{"compound": "smithsonite (ZnCO3)", "space_group": "R-3c", "method": "PBE0@PBE", "theoretical band gap [eV]": 6.45}
{"compound": "B4 MgO", "system": "under uniaxial strain of +0.8% in the [0001] direction", "method": "PBE", "theoretical band gap [eV]": 3.07, "experimental value": "unstrained MgO (Fm-3m): band gap 7.8 eV"}